DFT results

Formula  Symmetry  System  Method  Remark  Result  lab value
monoclinic ZnMg$_{3}$O$_{4}$  Cm  -  HSE06@PBE  -  calculated band gap 3.9 eV  -
hexagonal Ti$_{2}$SeS  P$\bar{6}$m2  -  DFT (PBE)  -  average volume per atom 16 Å3/atom  -
triclinic Mo$_{2}$GaLiO$_{8}$  P$\bar{1}$  -1.2% biaxial strain parallel to (010)  hybrid DFT (HSE06)  -  calculated band gap 4.9 eV  -
hexagonal ScYO$_{3}$  P6$_{3}$/mmc  -  MACE-MPA-0 (machine-learned potential)  -  ΔH$_{f}$ -3.7 eV per atom  -
tetragonal TiZrN$_{2}$  P4/mmm  -  DFT-LDA  -  density of states within about 0.2 eV of the Fermi energy 0.405 states/eV per atom; Fermi velocity averaged over the Fermi surface 7.495 10⁵ m/s  -
orthorhombic Ca$_{3}$SiO  Imma  -2% biaxial strain parallel to (001)  DFT (PBE)  -  average volume per atom 21 Å3/atom  unstrained Ca3SiO (Pnma): volume 20.98 Å³/atom (diffraction)
orthorhombic NbFeBa$_{2}$O$_{6}$  Amm2  ferromagnetic (001) planes stacked antiferromagnetically  hybrid DFT (HSE06)  -  calculated band gap 2.3 eV  -
In<sub>2</sub>GaAlP<sub>4</sub>  P3m1, trigonal  ordered P3m1 structure with 10% unlike-atom pairs  GFN1-xTB (tight binding)  -  average volume per atom 24 Å3/atom  -
Ba2Bi2O5  P21/c  -  HSE06@PBE  -  calculated band gap 3.1 eV  -
cubic In$_{3}$HfN$_{4}$  Pm$\bar{3}$m  -  MACE-MPA-0 (machine-learned potential)  -  ΔH$_{f}$ -0.1 eV per atom  -
ZrTiSe4  -  sheet, +1.6% biaxial strain in its plane  DFT-LDA  -  wavenumber of the lowest-lying optical phonon at the Brillouin zone centre (negative if imaginary) 39.63 cm^-1  -
monoclinic MoSnCl$_{4}$  P2/m  -  DFT-LDA  doubtful  average volume per atom 21 Å3/atom  -
rhombohedral Ni$_{2}$PtFe  R$\bar{3}$m  -  DFT (PBEsol)  -  average volume per atom 12 Å3/atom  -
monoclinic TiGeSiO$_{6}$  P2  -2.4% strain applied along the [001] axis  DFT (r2SCAN)  -  calculated smallest direct gap 4.804 eV  -
rhombohedral PbSrF$_{4}$  R$\bar{3}$m  -1% biaxial strain parallel to (0001)  HSE06@PBE  -  calculated band gap 5.9 eV  -
cubic AlCoMnSi  F$\bar{4}$3m  +0.75% strain applied along the [111] axis  DFT (PBE)  -  Fermi velocity averaged over the Fermi surface 3.075 10⁵ m/s; elastic strain energy 0.570 meV/atom; axial stress under uniaxial loading (tensile positive) 2.149 GPa  -
Cr3Si  Pm-3n  -  PET-OMAD-S (machine-learned potential)  -  average volume per atom 11 Å3/atom  volume 11.81 Å³/atom (diffraction)
LaAuIn  P-62m  -  DFT (PBE)  -  a-axis lattice constant 7.890 Å; lattice constant c 4.320 Å; mass density 9.638 g/cm³; average nearest-neighbor distance ⟨d$_{NN}$⟩ 3.038 Å  a = 7.727, c = 4.315 Å (Fe2P type, X-ray powder diffraction)
monoclinic Sn$_{3}$CO$_{8}$  C2  -  HSE06@PBE  -  calculated band gap 2.8 eV  -
cubic perovskite BaMoO3  Pm-3m  at 5 GPa  WC  -  density of states within about 0.2 eV of the Fermi energy 0.374 states/eV per atom  -
SnHf3O8  P3m1  +1% biaxial strain in the (0001) plane  DFT-LDA  -  hole effective mass m$_{h}$* harmonically averaged over directions 1.701 m0; elastic strain energy 1.440 meV/atom; direction-averaged in-plane stress σ$_{ip}$ (positive for tension) 0.876 GPa  -
zinc-blende BP  -  -3% strain applied along the [110] axis  DFT (r2SCAN)  -  elastic strain energy 14.09 meV/atom; axial stress under uniaxial loading (tensile positive) -13.05 GPa  -
hexagonal Y$_{3}$CF$_{5}$  P$\bar{6}$2m  at 6 gigapascals  DFT (r2SCAN)  doubtful  hole effective mass m$_{h}$* harmonically averaged over directions 0.625 m0  -
Ca2SbTaO6  I4/m  -  DFT-LDA  -  hole effective mass m$_{h}$* harmonically averaged over directions 0.351 m0  -
trigonal Si$_{3}$Ge$_{5}$  P3m1  -  DFT (PBE)  -  ΔH$_{f}$ 0.0 eV per atom  -
AgCuRu  P3m1  -  DFT (PBEsol)  -  product of resistivity and electron mean free path in the ab plane 5.736 10⁻¹⁶ Ω m²; ρλ along the c-axis 10.44 10⁻¹⁶ Ω m²  -
1T-TiTe$_{2}$  -  -  PBE+D3(BJ)  -  density of states within about 0.2 eV of the Fermi energy 0.474 states/eV per atom; Fermi velocity averaged over the Fermi surface 4.586 10⁵ m/s  -
WMoTeSe3  P1  +1% uniaxial strain along [001]  rVV10  doubtful: it relaxed to a cell whose proportions differ from the given one's by over 8%  electron effective mass 0.62 m0  -
AuAg4  Ccce  on the lattice of AuSn4  DFT (PBEsol)  doubtful: a control may not isolate what it is meant to, or may not be quite as described  density of states within about 0.2 eV of the Fermi energy 0.333 states/eV per atom  -
Ag4AsBr  #166  -  MS2  doubtful: it includes the strain energy of another functional's geometry  ΔH$_{f}$ 0.1 eV per atom  -
LuFe2B2C  I4/mmm  -  PET-OMat-S (machine-learned potential)  -  wavenumber of the lowest-lying optical phonon at the Brillouin zone centre (negative if imaginary) 112.7 cm^-1  -
trigonal GeSi$_{5}$  P3m1  +1.5% biaxial strain parallel to (0001)  PET-OMat-S (machine-learned potential)  without LO-TO splitting  highest-frequency Γ mode without LO–TO splitting 486 cm^-1  -